C16H28N2O2Zn (C2): calculated and measured properties

### Volume
| source | value | notes |
|---|---|---|
| r2SCAN+D3(BJ) | 8.489 Å³/atom | calculated |
| HSE06+D3 | 8.571 Å³/atom | calculated |
| rVV10 | 8.503 Å³/atom | calculated |
| r2SCAN+rVV10 | 8.439 Å³/atom | calculated |
| expt. | 8.84 Å³/atom | 110 K, diffraction |